Computed values

With hybrid DFT (HSE06), we obtain for BeMg<sub>3</sub>S<sub>4</sub> [P-43m, #215] a formation energy of -1.40 eV atom⁻¹.
Calculations on lead zirconate [Amm2, #38] (uniaxially strained by -1.5% along [001]) with DFT (PBEsol) yield a V/N of 14.4 Å³/atom. Experiment gives unstrained PbZrO3 (Amm2) a volume of 14.36 Å³/atom (diffraction).
Calculations on Pt3AuSb8 [R-3] with DFT (PBEsol) yield a V/N of 23.0 Å³/atom.
With DFT (r2SCAN), we obtain for SrCaRh2O6 [C2/m] a ρ<sub>calc</sub> of 6.155 g/cm³, a mean nearest-neighbour distance of 2.079 Å, a lattice constant a of 9.974 Å, a unit cell dimension b of 3.144 Å, an interaxial angle β in the conventional cell of 90.14 ° and an average distance from the Rh site to its 6 nearest neighbors of 2.013 Å.
Calculations on carbon ditelluride [P4<sub>2</sub>/mnm, #136] with r²SCAN+D3(BJ) yield a m<sub>e</sub>* of 0.65 mₑ.
Calculations on C<sub>2</sub>H<sub>18</sub>HgN<sub>2</sub>O<sub>12</sub>S<sub>2</sub> [P-1, #2] (at a pressure of 1 GPa) with DFT (LDA) yield a m<sub>e</sub>* of 1.20 mₑ.
Calculations on LaMnSbO6 [P312] (at 3 GPa) with HISS (remark: doubtful) yield a m<sub>e</sub>* of 1.90 mₑ.
With hybrid DFT (HSE06), we obtain for La<sub>7</sub>YO<sub>12</sub> [Pm, #6] (biaxial ε<sub>∥</sub> = +0.8%, (001) plane) a lattice constant a of 6.298 Å, a unit cell dimension b of 3.583 Å, a c-axis lattice parameter of 13.81 Å, a ρ<sub>calc</sub> of 6.678 g/cm³, a mean nearest-neighbour distance of 2.385 Å and a minimum first-shell distance around La of 2.336 Å.
With MACE-MPA-0 (machine-learned potential), we obtain for Ca<sub>3</sub>MgO [Pm-3m, #221] a formation energy of -1.17 eV atom⁻¹.
With DFT (LDA), we obtain for MoPd<sub>3</sub> [R-3m, #166] an electronic DOS in a window of about ±0.2 eV centered on the Fermi energy of 1.081 states/eV per atom and a mean Fermi velocity ⟨v<sub>F</sub>⟩ of 3.658 10⁵ m/s.
With DFT (PBEsol), we obtain for Sr<sub>2</sub>IrBiO<sub>6</sub> [P-1, #2] (remark: not the ground state) a formation energy of -1.79 eV atom⁻¹.
With hybrid DFT (HSE06), we obtain for Ag<sub>2</sub>AsOF<sub>5</sub> [Imm2, #44] ((001) in-plane biaxial strain of +2%, no out-of-plane cell relaxation) a mean nearest-neighbour distance of 1.864 Å, a minimum first-shell distance around F of 1.769 Å and a distance from fluorine to the furthest atom in its first coordination sphere of 1.816 Å.
With PET-OMat-S (machine-learned potential), we obtain for CdIn<sub>4</sub>P<sub>4</sub>S [R3m, #160] (remark: without LO-TO splitting) a maximum zone-center phonon frequency (no LO-TO splitting) of 318 cm-1.
Calculations on ordered Na<sub>0.5</sub>Li<sub>0.5</sub>NbS<sub>2</sub> [P-3m1, #164] with hybrid DFT (HSE06) yield a computed bandgap energy of 1.09 eV.
Calculations on Hg2ZnSb2 [P3m1] with DFT (r2SCAN) yield a lattice constant a of 4.384 Å, a c-axis lattice parameter of 7.854 Å, a ρ<sub>calc</sub> of 9.022 g/cm³, a mean nearest-neighbour distance of 2.870 Å, a minimum first-shell distance around Sb of 2.769 Å and a distance from antimony to the furthest atom in its first coordination sphere of 3.145 Å.
With MACE-MPA-0 (machine-learned potential), we obtain for CrIr2 [Cm] a formation energy of -0.16 eV atom⁻¹.
Calculations on Al6PAs5 [R3] (on the lattice of Ga6PAs5) with PBE0 yield a computed bandgap energy of 3.11 eV.
With DFT (r2SCAN), we obtain for KVSe<sub>2</sub>O<sub>8</sub> [C2/m, #12] an average distance from the Se site to its 4 nearest neighbors of 1.658 Å.
With r²SCAN+D3(BJ), we obtain for HIrS<sub>2</sub> [Pmn2<sub>1</sub>, #31] a ρ<sub>calc</sub> of 6.794 g/cm³, a mean nearest-neighbour distance of 1.853 Å, a lattice constant a of 3.590 Å, a unit cell dimension b of 7.599 Å, a c-axis lattice parameter of 4.612 Å and an average distance from the Ir site to its 6 nearest neighbors of 2.377 Å.
Calculations on ZrNiAgSi<sub>2</sub> [I-4m2, #119] with AM05 yield a computed bandgap energy of 0.00 eV.
Calculations on TaNbPd6 [P-6m2] (+2% biaxial strain in the (11-20) plane, other dimensions held) with HSEsol+SOC yield a computed bandgap energy of 0.00 eV.
Calculations on Ga2CS [P-4m2] with HISS yield a computed minimum direct band gap of 3.096 eV and a m<sub>h</sub>* (harmonic average over directions) of 0.344 mₑ.
Calculations on ScBi<sub>2</sub>SeS<sub>3</sub>Cl [Cm, #8] (biaxial ε<sub>∥</sub> = +1.5%, (001) plane) with PET-OMat-S+D3(BJ) (machine-learned potential) (remark: doubtful: it relaxed to a cell whose proportions differ from the given one's by over 8%) yield a V/N of 23.5 Å³/atom.
Calculations on BAl<sub>2</sub>P<sub>2</sub>As [P3m1, #156] with hybrid DFT (HSE06) (remark: doubtful) yield a m<sub>e</sub>* of 0.31 mₑ.
With DFT (PBEsol), we obtain for Zr<sub>5</sub>SnN<sub>8</sub> [F-43m, #216] a frequency of the lowest Γ-point optical mode (negative values denote imaginary frequencies) of 82.57 cm-1 and a Δn (n<sub>e</sub> − n<sub>o</sub>) of 0.000.
Calculations on ordered LaPtSi<sub>0.5</sub>Ge<sub>1.5</sub> [Amm2, #38] with DFT (PBEsol) yield an electronic DOS in a window of about ±0.2 eV centered on the Fermi energy of 0.363 states/eV per atom.
Calculations on C<sub>5</sub>H<sub>6</sub>N<sub>2</sub>S<sub>4</sub> [P-1, #2] (at a pressure of 6 GPa) with r²SCAN+D3(BJ) yield a computed bandgap energy of 0.23 eV.
With SevenNet-0 (machine-learned potential), we obtain for Cs<sub>2</sub>SnH<sub>5</sub>F [I4mm, #107] (remark: without LO-TO splitting) a maximum zone-center phonon frequency (no LO-TO splitting) of 1429 cm-1.
With rVV10, we obtain for C2H6Cl2SSe [P21] a formation energy of -0.30 eV atom⁻¹.
Calculations on Ca<sub>4</sub>HgPb<sub>2</sub> [R-3m, #166] with DFT (PBEsol) yield a formation energy of -0.60 eV atom⁻¹.
Calculations on Sn2TiPtSe8 [P2/m] (at 2 GPa) with r²SCAN+rVV10 yield a V/N of 22.8 Å³/atom.
With PBEsol+DMFT, we obtain for MnPt4Zn3 [Pmmm] a largest persistent d-electron local moment in the paramagnet of 3.951 Bohr magnetons and a max. d-shell μ<sub>inst</sub> of 4.046 Bohr magnetons.